Os5Pt [C2/m] / DFT (r2SCAN) / volume per atom: 14.2 Å³/atom
triclinic La2Si3O9 [P-1, no. 2] / DFT (r2SCAN) / volume per atom: 15.4 Å³/atom
hexagonal TlMo3Se3 [P63/m, no. 176] / DFT (r2SCAN) / volume per atom: 23.2 Å³/atom
monoclinic W23Rh48Ge [Pm, no. 6] / DFT (r2SCAN) / volume per atom: 14.3 Å³/atom
hexagonal CdZr2Ti2N3 [P63/mmc, no. 194], spin-unpolarized / DFT (r2SCAN) / volume per atom: 13.3 Å³/atom
chalcopyrite LISe / HSE06+D3 / volume per atom: 24.7 Å³/atom
Ag2GeTeS2 [Cmc21] / r2SCAN+rVV10 / volume per atom: 24.8 Å³/atom
Hf3MoZn2 [Fd-3m] / DFT (r2SCAN) / volume per atom: 18.3 Å³/atom
tetragonal Ba11Sr4PdO16 [I4/mmm, no. 139] / DFT (PBEsol) / volume per atom: 19.2 Å³/atom
Cu2ZnSiTeSe3 [Cm] / r2SCAN+rVV10 / volume per atom: 22.1 Å³/atom
monoclinic CuHgInTe3 [Cm, no. 8] / DFT (r2SCAN) / volume per atom: 32.0 Å³/atom
hexagonal NbReSi [P-62m, no. 189] / DFT (r2SCAN) / volume per atom: 14.8 Å³/atom
orthorhombic MgFe48Sn15 [Fmm2, no. 42] / DFT (r2SCAN) / volume per atom: 14.1 Å³/atom
monoclinic Hf2Co3Ni4 [C2/m, no. 12] / DFT (r2SCAN) / volume per atom: 12.6 Å³/atom
monoclinic ordered Mg0.125Zn0.875TeO4 [C2, no. 5] / r2SCANh / volume per atom: 11.0 Å³/atom
monoclinic TaW15B16 [C2, no. 5] / DFT (r2SCAN) / volume per atom: 10.4 Å³/atom
triclinic BaNi4O8 [P-1, no. 2] / r2SCAN+U / volume per atom: 13.4 Å³/atom
tetragonal Be15GeSi16As32 [I-4, no. 82] / r2SCANh / volume per atom: 19.0 Å³/atom
trigonal GeSb4Se4 [P-3m1, no. 164] / DFT (r2SCAN) / volume per atom: 28.8 Å³/atom
tetragonal VCuAl2 [P4/mmm, no. 123] / DFT (r2SCAN) / volume per atom: 13.6 Å³/atom
ScGa3S6 [R-3] / DFT (r2SCAN) / volume per atom: 19.4 Å³/atom
hexagonal BaMo3Se3 [P63/m, no. 176] / DFT (r2SCAN) / volume per atom: 22.7 Å³/atom
Mg4GeN4 [P-1] / hybrid DFT (HSE06) / volume per atom: 11.5 Å³/atom
tetragonal BaRhSn [P4/nmm, no. 129] / DFT (r2SCAN) / volume per atom: 29.2 Å³/atom
orthorhombic Sc4S3 [Cmmm, no. 65] / DFT (r2SCAN) / volume per atom: 19.2 Å³/atom
rhombohedral Pm2SCl2 [R-3m, no. 166] / rev-vdW-DF2 / volume per atom: 25.6 Å³/atom
tetragonal ordered Hg0.8Zn0.2Te0.2Se0.8 [I-4m2, no. 119] / r2SCAN+rVV10 / volume per atom: 28.6 Å³/atom
RbLi6TaO6 [R-3m] / DFT (r2SCAN) / volume per atom: 10.1 Å³/atom
orthorhombic LaAu2In4 [Pnma, no. 62] / DFT (r2SCAN) / volume per atom: 23.5 Å³/atom; vs experiment: volume = 22.74 Å³/atom (293 K, diffraction)
FeAs2O6 [P-31m] / DFT (r2SCAN) / volume per atom: 10.1 Å³/atom
orthorhombic Ba4Cu2Sc2O9 [Pmmm, no. 47] / DFT (r2SCAN) / volume per atom: 15.9 Å³/atom
orthorhombic RbSr2BiO5 [Immm, no. 71] / DFT (r2SCAN) / volume per atom: 17.3 Å³/atom